Calculated properties

We ran r2SCAN meta-GGA on ordered Cd₀.₆Hg₀.₄Se₀.₂Te₀.₈ in No. 160 (remark: without LO-TO splitting) and found that its highest phonon wavenumber at q = 0 (without LO–TO splitting) is 165 1/cm. We ran HSE06 hybrid DFT on ordered In₀.₈Al₀.₂P₀.₈Sb₀.₂ in No. 44 ([010] axis strained uniaxially by +1.5%) (remark: without LO-TO splitting) and found that its highest phonon wavenumber at q = 0 (without LO–TO splitting) is 394 1/cm. When CaAg4Sb2 in R-3m is calculated with MACE-MPA-0 (machine-learned potential) (remark: without LO-TO splitting), the highest phonon wavenumber at q = 0 (without LO–TO splitting) is 144 1/cm. We ran r2SCAN meta-GGA on epsilon-In₂S₃ (+3% shear deformation between [0001] and [11̄00]) (remark: without LO-TO splitting) and found that its highest phonon wavenumber at q = 0 (without LO–TO splitting) is 349 1/cm. When unstrained In2S3 (tetragonal defect spinel, I41/amd) is measured, the highest zone-centre phonon is 367 cm⁻¹ (Raman scattering).